Calculated properties

Compound, Space group, System, Theory, Remark, Result, expt.
Cu4Zn5, I4/mmm, -, PET-OMat-S (machine-learned potential), doubtful: it relaxed to a cell whose proportions differ from the given one's by over 8%, E_form -0.07 eV atom⁻¹, -
Nb2Co3Zn2, R-3m, FM, DFT-PBEsol, -, cell volume per atom 13.7 Å³ per atom, -
EuCo4As3, P4/mmm, on the lattice of EuCo4P3, PBEsol+SOC, -, electronic DOS in a window of about ±0.2 eV centered on the Fermi energy 0.624 states/eV per atom; largest on-site spin moment 6.419 Bohr magnetons; maximum on-site orbital magnetic moment (absolute value) 0.324 Bohr magnetons, -
Cd3S2Se, R3m, -, DFT-PBEsol, -, E_form -0.61 eV atom⁻¹, -
Co2WSi3, P-4m2, ε_biax = -0.8% in the (001) plane, hybrid DFT (HSE06), -, relative change in the (001) interplanar spacing 0.632 %, -
SOI2, P21/m, -, r²SCAN+D3(BJ), -, cell volume per atom 30.6 Å³ per atom, -
Cs2NaLi2Br5, P-1, -, DFT-PBEsol, -, relative energy vs. C2/m ordering 29.64 meV per atom, -
Ti2SiMoC4, P3m1, ε_biax = -1% in the (0001) plane, MACE-MPA-0 (machine-learned potential), -, E_strained − E_unstrained 2.328 meV per atom; avg. in-plane stress (+ = tension) -3.050 GPa, -
Si2CN4, Aea2, ε_biax = -4.5% in the (010) plane, DD-r²SCANH, -, theoretical smallest direct gap 7.178 eV, -
BaPbAu2As2, P-3m1, -, PET-OMat-S (machine-learned potential), without LO-TO splitting, maximum zone-center phonon frequency (no LO-TO splitting) 140 cm^-1, -
CdGa3, Cmmm, -, PBEsol+D3, -, theoretical band-gap energy 0.00 eV, -
B2PN, I-42d, -, hybrid DFT (HSE06), -, θD from elastic constants 1379 K, -
strontium lanthanum gallate, I4mm, at the lattice parameters of SrLaAlO4, DFT (r2SCAN), -, ε(0) 20.7, "unstrained SrLaGaO4 (alloy, I4/mmm): static permittivity 22 (microwave)"
CoFe2Si, Fm-3m, -, BEEF-vdW, -, largest on-site spin moment 1.727 Bohr magnetons, -
VMoPd10, C2/m, -, DFT (r2SCAN), -, volumetric mass density 11.28 g/cc; nearest-neighbor distance averaged over all atoms 2.711 Å; lattice parameter a 7.826 Å; lattice parameter b 7.828 Å; unit cell dimension c 6.139 Å; conventional unit-cell parameter β 108.6 °, -
Hf2N2Se, P63/mmc, -, PET-OMat-S (machine-learned potential), without LO-TO splitting, maximum zone-center phonon frequency (no LO-TO splitting) 641 cm^-1, -
tetragonal copper cadmium germanium selenide, -, -, PET-MAD-S 1.6+D3(BJ) (machine-learned potential), -, E_form -0.40 eV atom⁻¹, -
V6Ga2C, I4/mmm, -, PBEsol+SOC, -, electronic DOS in a window of about ±0.2 eV centered on the Fermi energy 0.841 states/eV per atom, -
SbGaS2Se, Cmc21, -, HSE06+D3(BJ), -, theoretical smallest direct gap 2.309 eV; median of the energy distribution of optical transitions 5.041 eV, -
AlH3, R-3c, -, DFT (r2SCAN), -, cell volume per atom 8.3 Å³ per atom, "AlH3 (Pnnm): volume 9.52 Å³/atom (293 K, diffraction)"
Sr2Ba2Mg2P2BiSb, Cm, -, vdW-DF3-opt1, -, theoretical band-gap energy 0.49 eV, -
YAg5, C2/m, at the lattice parameters of ScAg5, SevenNet-0 (machine-learned potential), -, G_VRH 24.84 GPa; polycrystalline Young's modulus (Hill) 69.38 GPa; ν_VRH 0.396; polycrystalline P-wave velocity 3.921 km/s; transverse wave speed cT in a polycrystalline solid 1.624 km/s; θD from elastic constants 207.0 K, -
C16H11ClO, P1, -, HSE06+D3, -, cell volume per atom 10.3 Å³ per atom, "volume 10.22 Å³/atom (100 K, diffraction)"
Mo3V, Cmcm, -, vdW-DF2, -, theoretical band-gap energy 0.00 eV, -